Within PBEsol, LaW4O12 (Im-3m, no. 229) is found to have a bulk modulus of 241 GPa.
Within r2SCAN+D4, Mo5Te2Se6 (Cmce, no. 64) is found to have a calculated band gap of 0.00 eV.
Within derived from HSE06, and from the study of self-trapping (r2SCAN, with the carrier's self-interaction removed), with any spin-orbit correction, Ag2GeTeS2 (Cc, no. 9) is found to have a calculated band gap, with any spin-orbit shift, less the depth of the self-trapped hole's level of 1.01 eV.
Within r2SCAN, Nb6Si5 (Ibam, no. 72) (face: (0 0 1), rich: Si) is found to have a surface energy of the lowest termination of (001) at the Si-rich limit of 1.47 J/m² and a work function of the lowest termination of (001) at the Si-rich limit of 4.29 eV.
Ti2In2N (R-3m, no. 166) was studied in the RPA on the volume (on r2SCAN's orbitals), where its volume by the RPA equals 16.42 Å³ per atom.
Nb4ZnC2 (P63/mmc) was studied in r2SCAN, where its energy of formation equals -0.48 eV per atom.
Rb2EuF5 (Pnma) was studied in r2SCAN, where its elongation of the equilibrium shape equals 1.12, its flatness of the equilibrium shape equals 1.06, its share of the equilibrium shape on its main form of face equals 33 %, its mean surface energy of the equilibrium shape equals 0.359 J/m², its formation energy of a 5 nm particle equals -3.448 eV per atom and its sphericity of the equilibrium shape equals 0.94.
Pb3CuGe5O14 (C2/c) was studied in r2SCAN, where its density equals 6.67 g/cm³, its energy above competing phases equals 4 meV/atom and its cohesive energy equals 4.72 eV/atom.
The (103) surface of CeRuRh (Imma) was studied in r2SCAN, where its surface energy equals 1.51 J/m².
YIrO4 (P2_1/c, no. 14) was studied in r2SCAN, where its volume equals 12.1 Å³ per atom.
Pb15SbSe16 (Im-3m, no. 229) was studied in r2SCAN+rVV10, where its volume equals 28.8 Å³ per atom.
Tm2Cu2Hg (P4/mbm, no. 127) was studied in r2SCAN, where its density equals 11.28 g/cm³, its energy above competing phases equals 14 meV/atom and its states at Fermi level equals 0.74 per eV per atom.
Within the study of doping limits (r2SCAN, against HSE06's band edges), yttrium oxide (R-3c, no. 167) is found to have a n-type doping limit below the conduction-band bottom of -0.08 eV and a p-type doping limit above the valence-band top of 0.72 eV.
Within PET-MAD, by classical dynamics at 300 K, LaY31Ag32 (Im-3m, no. 229) (temperature: 1200) is found to have a linear thermal expansion at 300 K in dynamics under a universal potential of 14.4 10⁻⁶/K.
α-lithium oxide was studied in G₀W₀@r2SCAN, where its calculated band gap by G0W0 equals 8.20 eV. Experiment gives it an optical gap of 6.6 eV (optical absorption).
Ba8CaZn7As8F8 (I-4m2, no. 119) was studied in PBEsol, where its volume equals 21.3 Å³ per atom.